Calculated properties

At the r2SCAN meta-GGA level, Hf1 P4 Ta6 (P-6m2, No. 187) shows a density of states within about 0.4 eV of the Fermi energy of 0.615 states/eV per atom.

At the DFT-LDA level, Ge5 In2 Sn3 Sr4 Zn6 (Fmm2, No. 42) (remark: doubtful) shows a density of states within about 0.4 eV of the Fermi energy of 0.215 states/eV per atom.

According to DFT-LDA, Nb2 Pt1 Ta8 (C2/m, No. 12) has a density of states within about 0.4 eV of the Fermi energy of 0.934 states/eV per atom.

At the r2SCAN meta-GGA level, Bi1 Pd5 (Cmme, No. 67) (+2.25% uniaxial strain along [100]) shows a density of states within about 0.4 eV of the Fermi energy of 0.686 states/eV per atom, a ΔE vs. the undeformed cell of 2.503 meV/atom and a uniaxial stress (+ tensile, − compressive) of 2.034 GPa.

According to DFT (PBEsol), Al5 Ga1 Mn2 (Pbam, No. 55) (remark: not the ground state) has a density of states within about 0.4 eV of the Fermi energy of 0.564 states/eV per atom, an arithmetic mean of the Voigt and Reuss shear moduli of 63.04 GPa, a Young's modulus (Voigt–Reuss–Hill average) of 158.2 GPa, a max. atomic spin moment m_s of 2.214 Bohr magnetons, a ν_VRH of 0.255 and a longitudinal wave velocity of the polycrystalline aggregate of 6.391 km s⁻¹.

According to r2SCAN+rVV10, Ti5Cu6Al (Immm) has a density of states within about 0.4 eV of the Fermi energy of 0.663 states/eV per atom, a spin polarization near the Fermi level of 17.79 % and a max. atomic spin moment m_s of 0.951 Bohr magnetons.

Experiment gives Ni0.5Pt0.5 (alloy, Fm-3m) an ordered moment of 0.28 μB (for Ni, magnetic diffuse neutron scattering). According to r2SCAN meta-GGA, Ni1 Pt1 (R-3m, No. 166) (spins alternating (10-11) planes) has a density of states within about 0.4 eV of the Fermi energy of 1.107 states/eV per atom and a max. atomic spin moment m_s of 0.841 Bohr magnetons.

At the HSE06+D3(BJ) level, C20H20F6O4PS12 (P-1) (-0.75% uniaxial strain along [010]) shows a density of states within about 0.4 eV of the Fermi energy of 0.059 states/eV per atom.

According to DFT-LDA, S8 Sn1 Ta1 W2 (P3m1, No. 156) (+3% uniaxial strain along [11-20]) has a density of states within about 0.4 eV of the Fermi energy of 0.224 states/eV per atom.

Experiment gives unstrained Ba2YFe3O8 (P4/mmm) an ordered moment of 3.8 μB (for Fe, 10 K, neutron diffraction). According to vdW-DF-cx, Ba2YFe3O8 (P4/mmm) (-2.25% biaxial strain in the (100) plane) has a density of states within about 0.4 eV of the Fermi energy of 0.442 states/eV per atom, a spin polarization near the Fermi level of -40.01 % and a max. atomic spin moment m_s of 3.522 Bohr magnetons.

At the r2SCAN meta-GGA level, Cr1 Ni9 Sc2 (P4/mmm, No. 123) shows a density of states within about 0.4 eV of the Fermi energy of 0.863 states/eV per atom, a spin polarization near the Fermi level of 51.84 % and a max. atomic spin moment m_s of 2.559 Bohr magnetons.

According to DFT-LDA, Co6AgRu2Al6 (Fmmm) has a density of states within about 0.4 eV of the Fermi energy of 0.803 states/eV per atom, a spin polarization near the Fermi level of -54.86 % and a max. atomic spin moment m_s of 1.207 Bohr magnetons.

According to r2SCAN meta-GGA, B5 In1 P1 Sb5 (P3m1, No. 156) has a density of states within about 0.4 eV of the Fermi energy of 0.199 states/eV per atom, an elastic stiffness c11 of 165.7 GPa, an elastic stiffness c12 of 44.74 GPa, an elastic stiffness c13 of 12.38 GPa, an elastic stiffness c33 of 67.31 GPa and an elastic stiffness c44 of -0.48 GPa.

At the rev-vdW-DF2 level, Nb1 S8 Se2 Sn4 (P3m1, No. 156) (+1.5% shear strain between [11-20] and [0001]) shows a density of states within about 0.4 eV of the Fermi energy of 0.180 states/eV per atom, a ΔE vs. the undeformed cell of 0.183 meV/atom and a shearing stress of 0.168 GPa.

According to DFT (PBEsol), D024 TiPt3 (P63/mmc) (-1% biaxial strain in the (0001) plane) (remark: doubtful: the average over energy may be far from the value at the Fermi level itself, and can even change the other way) has a density of states within about 0.4 eV of the Fermi energy of 0.555 states/eV per atom.

At the r2SCAN meta-GGA level, Fe5Co2Ni (P42/mmc) shows a density of states within about 0.4 eV of the Fermi energy of 0.566 states/eV per atom, a spin polarization near the Fermi level of -54.40 % and a max. atomic spin moment m_s of 2.935 Bohr magnetons.

According to HSE06 hybrid DFT, Pb3CdSe4 (I4/mmm) (I4mm order) has a density of states within about 0.4 eV of the Fermi energy of 0.025 states/eV per atom.

According to GAM, Sr3Nb2TiO9 (P-3m1) has a density of states within about 0.4 eV of the Fermi energy of 0.256 states/eV per atom.

At the r2SCAN meta-GGA level, La3 N6 Ni2 (I4/mmm, No. 139) (at 3 GPa) (remark: doubtful: the average over energy may be far from the value at the Fermi level itself, and can even change the other way) shows a density of states within about 0.4 eV of the Fermi energy of 0.535 states/eV per atom.

At the v2-sregTM level, Ge1 Sc1 Te4 (Cmc2₁, No. 36) (at 6 GPa) shows a density of states within about 0.4 eV of the Fermi energy of 0.380 states/eV per atom.

According to PBEsol+SOC, Mn3GeSn2 (P6/mmm) (spins ferromagnetic) has a density of states within about 0.4 eV of the Fermi energy of 0.670 states/eV per atom, a max. atomic spin moment m_s of 2.401 Bohr magnetons and a maximum on-site orbital magnetic moment (absolute value) of 0.026 Bohr magnetons.

According to DFT (PBEsol), In4 Sn1 Te7 (P-3m1, No. 164) has a density of states within about 0.4 eV of the Fermi energy of 0.365 states/eV per atom.

According to r2SCAN meta-GGA, LaPdZn (Pnma) (+2% uniaxial strain along [001], other dimensions held) has a density of states within about 0.4 eV of the Fermi energy of 0.628 states/eV per atom, a ΔE vs. the undeformed cell of 2.647 meV/atom and a uniaxial stress (+ tensile, − compressive) of 1.986 GPa.

According to r2SCAN+D3(BJ), Hf1 S8 Sn2 Ti1 (P2/m, No. 10) (on the lattice of TiVSn2S8) has a density of states within about 0.4 eV of the Fermi energy of 0.115 states/eV per atom.

At the HSE06 hybrid DFT level, Ag4 Co1 Cu3 (Pm, No. 6) shows a density of states within about 0.4 eV of the Fermi energy of 0.259 states/eV per atom and a max. atomic spin moment m_s of 2.043 Bohr magnetons.

According to r2SCAN meta-GGA, Co1 Fe6 Ni6 Pt2 V1 (Cm, No. 8) (remark: doubtful) has a density of states within about 0.4 eV of the Fermi energy of 0.808 states/eV per atom, a spin polarization near the Fermi level of -58.75 % and a max. atomic spin moment m_s of 3.042 Bohr magnetons.

According to DFT (PBEsol), Cd4 Gd1 La3 Pd8 (R-3m, No. 166) has a density of states within about 0.4 eV of the Fermi energy of 0.532 states/eV per atom, a spin polarization near the Fermi level of -8.75 % and a max. atomic spin moment m_s of 6.816 Bohr magnetons.

At the DFT (PBEsol) level, La1 N1 Ni2 Si2 (P4/mmm, No. 123) shows a density of states within about 0.4 eV of the Fermi energy of 0.466 states/eV per atom.

According to DFT (PBEsol), Co1 Hf4 P1 (P4/mcc, No. 124) (on the lattice of Nb4CoP) has a density of states within about 0.4 eV of the Fermi energy of 0.818 states/eV per atom.

At the r2SCAN meta-GGA level, Au12 In3 Sb1 (Fmm2, No. 42) shows a density of states within about 0.4 eV of the Fermi energy of 0.282 states/eV per atom.

At the r2SCAN meta-GGA level, C6 Cr1 Si4 W1 (P3m1, No. 156) (+1.6% biaxial strain in the (0001) plane) shows a density of states within about 0.4 eV of the Fermi energy of 0.186 states/eV per atom, a spin polarization near the Fermi level of 17.60 %, a max. atomic spin moment m_s of 2.276 Bohr magnetons, a ΔE vs. the undeformed cell of 8.873 meV/atom and a mean in-plane stress σ_∥ (positive = tensile) of 7.972 GPa.

At the HSE06 hybrid DFT level, Ag9 Ni1 Ta2 (P4/mmm, No. 123) shows a density of states within about 0.4 eV of the Fermi energy of 0.403 states/eV per atom and a spin polarization near the Fermi level of -4.77 %.